Volume, by material and method

### Ca5Ge3 (I4/mcm)
| source | value | notes |
|---|---|---|
| experiment | 27.69 Å³/atom | diffraction |
| r2SCAN | 27.38 Å³/atom | calculated |
| PBE | 27.71 Å³/atom | calculated |
| PBEsol | 26.56 Å³/atom | calculated |
| r²SCAN+rVV10 | 27.04 Å³/atom | calculated |

### Eu3As2S8 (R-3c)
| source | value | notes |
|---|---|---|
| experiment | 26.34 Å³/atom | 293 K, diffraction |
| r²SCAN+rVV10 | 24.98 Å³/atom | calculated |

### CNCl (Pmmn)
| source | value | notes |
|---|---|---|
| experiment | 21.63 Å³/atom | diffraction |
| r2SCAN | 21 Å³/atom | calculated |
| HSE06+D3 | 21.51 Å³/atom | calculated |
| PET-OMAD-S+D3(BJ) (machine-learned potential) | 19.07 Å³/atom | calculated |
| revPBE+D3 | 20.6 Å³/atom | calculated |
| PET-OMat-S+D3(BJ) (machine-learned potential) | 20.26 Å³/atom | calculated |
| r²SCAN+D3(BJ) | 19.58 Å³/atom | calculated |
| LDA | 17.26 Å³/atom | calculated |
| rev-vdW-DF2 | 19.46 Å³/atom | calculated |

### LuPo (Fm-3m)
| source | value | notes |
|---|---|---|
| experiment | 29.20 Å³/atom | diffraction |
| HSE06 | 30.31 Å³/atom | calculated |
| r2SCAN | 29.92 Å³/atom | calculated |
| vdW-DF | 32.5 Å³/atom | calculated |
| optB88-vdW | 30.19 Å³/atom | calculated |
| TM | 29.02 Å³/atom | calculated |
| PET-MAD-S 1.6 (machine-learned potential) | 29.88 Å³/atom | calculated |
| r²SCAN+SOC | 30.11 Å³/atom | calculated |
| PBEsol | 29.02 Å³/atom | calculated |

### GdAs (Fm-3m)
| source | value | notes |
|---|---|---|
| experiment | 25.08 Å³/atom | diffraction |
| LAK | 26.59 Å³/atom | calculated |
| vdW-DF-cx | 24.69 Å³/atom | calculated |
| r2SCAN | 25.52 Å³/atom | calculated |
| PBEsol | 24.46 Å³/atom | calculated |
| PBE | 25.57 Å³/atom | calculated |
| PBE0 | 25.56 Å³/atom | calculated |
| LDA | 23.7 Å³/atom | calculated |
| HSE06 | 25.51 Å³/atom | calculated |

### PtIr2(NH3)10Cl10 (C2/m)
| source | value | notes |
|---|---|---|
| experiment | 11.07 Å³/atom | 294 K, diffraction |
| r²SCAN+rVV10 | 10.7 Å³/atom | calculated |
| r²SCAN+D4 | 10.86 Å³/atom | calculated |

### BaZnAs2O7 (P21/c)
| source | value | notes |
|---|---|---|
| experiment | 14.57 Å³/atom | 293 K, diffraction |
| r2SCAN | 14.67 Å³/atom | calculated |

### LiNO2·H2O (P21/c)
| source | value | notes |
|---|---|---|
| experiment | 10.53 Å³/atom | diffraction |
| optB88-vdW | 10.15 Å³/atom | calculated |
| r²SCAN+D4 | 9.94 Å³/atom | calculated |
| rev-vdW-DF2 | 10.14 Å³/atom | calculated |
| r²SCAN+rVV10 | 9.77 Å³/atom | calculated |